DFT results

Pb<sub>5</sub>S<sub>3</sub>Se<sub>2</sub> [Immm, No. 71] by GGA-PBEsol -> calculated direct gap E<sub>g</sub>,dir 0.168 eV
SrCaAgAs (strontium calcium silver arsenide) [F-43m, No. 216], constrained to the SrCaAgSb lattice by HSE -> calculated direct gap E<sub>g</sub>,dir 0.200 eV
In<sub>2</sub>IClBr<sub>4</sub> [P1, No. 1] by evGW0@PBEsol -> calculated direct gap E<sub>g</sub>,dir 4.214 eV
CdMgSSe [P3m1, No. 156], (0001) biaxial strain, ε = +2% by TASK -> calculated direct gap E<sub>g</sub>,dir 2.847 eV
Cu2InGaTe2Se2 [Fmm2] by B3LYP -> calculated direct gap E<sub>g</sub>,dir 0.831 eV
orthorhombic ScLaO<sub>3</sub> [Pnma, No. 62] by DD-RSH-CAM -> calculated direct gap E<sub>g</sub>,dir 7.358 eV [measured: band gap = 6.0 eV (onset of optical conductivity)]
Sr2NCl [P63/mmc] by DD-RSH-CAM -> calculated direct gap E<sub>g</sub>,dir 3.775 eV
Cd<sub>2</sub>MgS<sub>2</sub>Te [P3m1, No. 156], pressure: 6 GPa by HISS -> calculated direct gap E<sub>g</sub>,dir 1.374 eV